Calculated properties

When CrN (Fm-3m) is measured, the highest zone-centre phonon is 403 cm⁻¹ (film, 300 K, far-infrared ellipsometry). According to B3LYP, rock salt chromium(III) nitride (remark: without LO-TO splitting) has a top zone-centre optical mode of 365 cm⁻¹.